Computed values

Formula	Symmetry	Theory	Volume [Å³ per atom]	measured
Cd₆S₃Se₂Te	P-4m2, tetragonal	PET-OMat-S (machine-learned potential)	29.0	-
CsClF₂	Pnnm, orthorhombic	DFT (LDA)	22.8	-
BaMgIn₂	Fm-3m, cubic	SevenNet-0 (machine-learned potential)	30.7	-
SrPtH₂	R-3m, rhombohedral	DFT-PBEsol	16.0	-
Sc₂RuCo	Fm-3m, cubic	DFT (r2SCAN)	15.6	-
ZrGe₅O₃	P31m, trigonal	hybrid DFT (HSE06)	15.4	-
La₄Ga₄SeS	C2/m, monoclinic	HISS+SOC	25.1	-
TaNi5	Cmmm	hybrid DFT (HSE06)	11.5	-
Ga₂SbBi	I-42d, tetragonal	DFT (r2SCAN)	30.4	-
LiAg2BiCl6	R3	DFT-PBEsol	23.6	-
Co₃Si	P6₃/mmc, hexagonal	GFN1-xTB (tight binding)	10.5	-
InAuI₂	C2/m, monoclinic	AM05	39.8	-
manganese(II) metasilicate (MnSiO₃)	R-3, rhombohedral	DFT-PBEsol	9.4	MnSiO3 (P-1): volume = 11.60 Å³/atom (diffraction)
NiCu₂	P-3m1, trigonal	hybrid DFT (HSE06)	11.3	-
Hg₄CdSeTe₄	R3m, rhombohedral	DFT (r2SCAN)	34.3	-
TiSnS3Se	Pm	rVV10	22.7	-